Simulation summary

formula	space group	case	experiment	functional	remark	result
orthorhombic Si$_6$Ta$_2$Ti	C222	-3% [010] uniaxial strain	-	DFT (PBE)	-	density of states within about 0.2 eV of the Fermi energy 0.235 states/eV per atom; energy relative to the unstrained structure 15.22 meV per atom; uniaxial stress σ (positive in tension) -11.50 GPa
orthorhombic Se	Pmma	biaxial ε$_∥$ = -3%, (001) plane	-	DFT-LDA	-	density of states within about 0.2 eV of the Fermi energy 0.415 states/eV per atom; mean Fermi speed 10.05 10⁵ m/s
W3Ti2Al4	C222	-	-	DFT (PBEsol)	-	density of states within about 0.2 eV of the Fermi energy 0.771 states/eV per atom
cubic NNb	Fm-3m	-	-	DFT (PBEsol)	-	density of states within about 0.2 eV of the Fermi energy 0.495 states/eV per atom; mean Fermi speed 8.355 10⁵ m/s
In2TeSe	P4/mmm	at 6 GPa	-	TPSS	doubtful: the k-mesh, or the interpolation on it, may be too coarse	density of states within about 0.2 eV of the Fermi energy 0.493 states/eV per atom; mean Fermi speed 7.018 10⁵ m/s
tetragonal NbO$_5$W	I4mm	-	-	DFT (r2SCAN)	-	density of states within about 0.2 eV of the Fermi energy 0.276 states/eV per atom
cubic Fe$_2$Lu	Fd-3m	-	ordered moment = 1.69 μB (polycrystal, for Fe, 4.2 K, 57Fe spin-echo NMR)	DFT (r2SCAN)	-	density of states within about 0.2 eV of the Fermi energy 0.812 states/eV per atom; spin polarization near the Fermi level -44.58 %; maximum local spin moment 2.264 μB
hexagonal AgBSi	P6$_3$/mmc	-	-	rSCAN	-	density of states within about 0.2 eV of the Fermi energy 0.138 states/eV per atom